Computed values

At the HSE03 level, O8WZn6 in Fm-3m, #225 (external pressure of 8 GPa) shows a calculated band gap of 0.00 eV. According to B3LYP, CaO4Sn3 in Cm, #8 (external pressure of 2 GPa) has a calculated band gap of 2.16 eV. According to r2SCAN+rVV10, Al2GaMn2Pb in P4mm, #99 has a calculated band gap of 0.00 eV. At the DFT-LDA level, Ag2AuCu3Sn2 in Pm, #6 ((001) in-plane biaxial strain of +1%) shows a calculated band gap of 0.00 eV. At the r2SCAN meta-GGA level, Zn2SeTe in R-3m shows a calculated band gap of 0.00 eV. As measured, ZnSe0.5Te0.5 (alloy, F-43m) has a band gap of 2.12 eV. According to GGA-PBE, ordered AlP0.25As0.75 in Cm, #8 (at the lattice parameters of Ga4PAs3) has a calculated band gap of 1.47 eV. According to HSE03, A-type scandia has a calculated band gap of 4.85 eV. When Sc2O3 (Ia-3) is measured, the band gap is 6.0 eV (approximate). At the GW (G₀W₀@PBE) level, ordered Al0.5In0.5N in P4/mmm, #123 shows a calculated band gap of 1.76 eV. Measurements on Al0.5In0.5N (alloy, wurtzite, P63mc) find an optical gap of 2.56 eV (film, sputtered on sapphire, degenerate n-type 10^20-10^21 cm-3, Burstein-Moss shifted). According to GGA-PBEsol, ordered SrTi0.5Zr0.5O3 in I4/m, #87 has a calculated band gap of 2.53 eV. According to HSE06@PBE, cubic BAs in F-43m has a calculated band gap of 1.83 eV. Experimentally, it has a band gap of 1.82 eV (cubic (zinc blende), single crystal, 300 K, UV-visible absorption). According to GGA-PBE, perovskite magnesium metagermanate (under uniaxial strain of +1.5% in the [001] direction) has a calculated band gap of 3.05 eV. Measurements on unstrained MgGeO3 (Pbca) find an optical gap of 5.68 eV (polycrystal, 295 K, diffuse reflectance). According to HSE06 hybrid DFT, an ultrathin sheet of BiBr6In has a calculated band gap of 3.96 eV. At the HSE06@PBE level, cubic LAO ((111) in-plane biaxial strain of -1%) shows a calculated band gap of 5.18 eV. As measured, unstrained LaAlO3 (R-3c) has a band gap of 5.6 eV (single crystal, optical measurement). According to PBE0@PBE, ordered GaTe0.5Se0.5 in P6_3mc, #186 ((0001) in-plane biaxial strain of +1.5%) (remark: doubtful: the step to a band edge, which was taken from another method's bands, may not hold here) has a calculated band gap of 0.79 eV. Experiment gives GaTe0.5Se0.5 (alloy, monoclinic, C2/m) a band gap of 1.8 eV (nanostructure, photoluminescence). According to GGA-PBE, Pb2Bi in P6/mmm has a calculated band gap of 0.00 eV. At the rSCAN level, Ag3Sb in Pm-3m, #221 shows a calculated band gap of 0.00 eV. In experiments on Ag3Sb (phase not stated), the band gap is 0 eV (metallic, no gap). According to GGA-PBE, GaS2Se2V in P-6m2, #187 has a calculated band gap of 0.00 eV. According to r2SCAN+rVV10, O9Pb3Ti2Zr in Cmmm, #65 has a calculated band gap of 2.42 eV. According to HSE06@PBE, ordered Mg0.25Cd0.25Zn0.5S in Amm2, #38 has a calculated band gap of 3.03 eV. According to WC, BiO4W in I4_1/a, #88 has a calculated band gap of 0.00 eV. According to PW91, ZnGeN2 in R3m (+1.6% biaxial strain in the (0001) plane, other dimensions held) has a calculated band gap of 0.00 eV. Experiment gives ZnGeN2 (Pna21) a band gap of 3.4 eV (vapor-liquid-solid grown, photoluminescence). At the GGA-PBEsol level, BaPtSb in P-6m2 shows a calculated band gap of 0.00 eV. As measured, it has a band gap of 0 eV (a metal, no gap). At the r2SCAN meta-GGA level, ordered Mo0.5W0.5O3 in P4mm, #99 shows a calculated band gap of 0.47 eV. At the PBE+D3 level, Ag2BiO6P in R3, #146 shows a calculated band gap of 0.00 eV.